Calculated properties

MACE-MPA-0 (machine-learned potential) run on Sc3InN4 (Pm-3m), at a pressure of 10 GPa finished: volume = 11.3 Å³ per atom
MEAM (force field) run on hcp cobalt metal, (0001)-plane biaxial strain: +1% finished: volume = 11.2 Å³ per atom; vs measured: unstrained Co (P63/mmc): volume 11.07 Å³/atom (diffraction)
PET-OMAD-S (machine-learned potential) run on Sn2Si3CGe4 (R3m), +1.5% biaxial strain in the (0001) plane finished: volume = 21.9 Å³ per atom
GGA-PBE run on Sn3GeSi (R3m) finished: volume = 30.5 Å³ per atom